Calculated properties

| compound | symmetry | case | theory | remark | result | observed |
|---|---|---|---|---|---|---|
| lithium manganese(III) oxide | P2/c, No. 13 | - | DFT-LDA | - | net spin moment 0.00 μ_B/atom | - |
| ordered Mg0.5Cd0.25Zn0.25Se | Cm, No. 8 | -1.6% (001) biaxial strain | MACE-MPA-0 (machine-learned potential) | - | V/N 26.6 Å3/atom | - |
| AsB2P | I-42d, No. 122 | - | DFT (PBEsol) | - | V/N 12.5 Å3/atom | - |
| Na2LiTl2Br5 | C2/m | - | DFT (PBEsol) | doubtful: the cell and its end members may not have kept one structure | mixing energy relative to Na3Tl2Br5 and Li3Tl2Br5 in the C2/m structure 17.99 meV atom⁻¹ | - |
| CaY2O4 | Cmcm | - | DFT (PBEsol) | without LO-TO splitting | maximum zone-center phonon frequency (no LO-TO splitting) 592 cm^-1 | - |
| ordered Ge0.625Si0.375 | Cm, No. 8 | -1% (010) biaxial strain | B3LYP+SOC | - | calculated bandgap energy 1.28 eV | - |
| ordered YAgSe1.5S0.5 | Cm, No. 8 | - | DFT (PBEsol) | doubtful | electron effective mass 0.97 m_0 | - |
| R-niobium(V) oxide | - | - | HSE06 hybrid DFT | - | calculated lowest direct band-gap energy E_dir 4.432 eV | Nb2O5 (orthorhombic T-phase, Pbam): band gap 3.42 eV (powder, UV-vis spectroscopy) |